Calculated properties

Calculations on Ni1 Sn2 (Fm-3m) with DFT (r2SCAN) yield a volume per atom of 20 Å³/atom.
Calculations on dicalcium diarsenate (P-1) with PET-OMat-S (machine-learned potential) yield a volume per atom of 14 Å³/atom.
Calculations on SnSi6C (P-42m) (+2.4% biaxial strain in the (001) plane) with MS2 yield a volume per atom of 19 Å³/atom.
Calculations on Al2 In1 N4 Sc1 (C2/m) (-0.8% isotropic strain within the (100) plane) with DFT-PBEsol yield a volume per atom of 10 Å³/atom.
Calculations on PtRhCuAl3 (I4/mmm) with HSEsol yield a volume per atom of 13 Å³/atom.
Calculations on Al3 As4 Ga2 In1 Sb2 (Cm) with PET-OMAD-S (machine-learned potential) yield a volume per atom of 26 Å³/atom.
With hybrid DFT (HSE06), we obtain for MgIn3O (Pm-3m) a volume per atom of 22 Å³/atom.
With DFT (r2SCAN), we obtain for Cu2PbGe3As6 (P1) a volume per atom of 23 Å³/atom.
With r2SCAN+D3(BJ), we obtain for Al3 C1 N2 Ti6 (C2/m) a volume per atom of 13 Å³/atom.
Calculations on beta-ruthenium tetraphosphide with CAM-B3LYP yield a volume per atom of 16 Å³/atom. In experiments on it, the volume is 15.44 Å³/atom (diffraction).
With DFT-PBEsol, we obtain for MnFeAl2 (P4/mmm) (+2% biaxial strain in the (100) plane) a volume per atom of 12 Å³/atom.
Calculations on SiC (I212121) with GFN1-xTB (tight binding) yield a volume per atom of 12 Å³/atom. As measured, SiC (R3m) has a volume of 10.33 Å³/atom (diffraction).